Computed values

| formula | symmetry | system | functional | remark | V/N [Å^3/atom] | experiment |
|---|---|---|---|---|---|---|
| tetragonal VNiGe | #129 | - | r2SCAN | - | 12.9 | - |
| famatinite-type In<sub>0.75</sub>Ga<sub>0.25</sub>As | - | uniaxial strain ∥ [001]: +1.5% | BEEF-vdW | - | 28.8 | - |
| Zr4TaC5 | I4/m | - | PBEsol | - | 12.3 | - |
| rock salt potassium hydride | - | - | PBEsol+D3(BJ) | - | 20.4 | volume 23.15 Å³/atom (diffraction) |
| C15Bi2O15W3 | P-1 | at 1.5 GPa | vdW-DF3-opt2 | doubtful: the cell isn't fully relaxed | 15.3 | C15Bi2O15W3 (P-1) at ambient pressure: volume 17.61 Å³/atom (diffraction) |
| cubic BaBiN<sub>3</sub> | #221 | - | PBEsol | - | 16.5 | - |
| monoclinic Tl<sub>3</sub>CdBi | #11 | - | SevenNet-l3i5 (machine-learned potential) | - | 31.1 | - |
| cubic NbAlF<sub>3</sub> | #221 | - | LDA | - | 14.5 | - |
| rhombohedral In<sub>3</sub>O | #167 | - | r2SCAN | - | 20.4 | - |
| tetragonal Ba<sub>2</sub>ZrTiO<sub>6</sub> | #123 | - | r2SCAN | - | 13.9 | - |
| Ta2N | P-31m | +2.4% uniaxial strain along [1-100] | HSE06 | - | 13.3 | - |
| pyrochlore Y<sub>2</sub>Mo<sub>2</sub>O<sub>7</sub> | - | uniaxial strain ∥ [001]: +0.8% | r2SCAN | - | 12.4 | unstrained Y2Mo2O7 (Fd-3m): volume 12.17 Å³/atom (diffraction) |